First-principles data

Task: estimate the rMS-RPBEl result for tetragonal perovskite SrHfO3 ((001) plane strained biaxially by +3%).
Answer: calculated smallest direct gap 4.148 eV
In experiments on SrHfO3 (Pnma), the band gap is 6.1 eV (film, spectroscopic ellipsometry).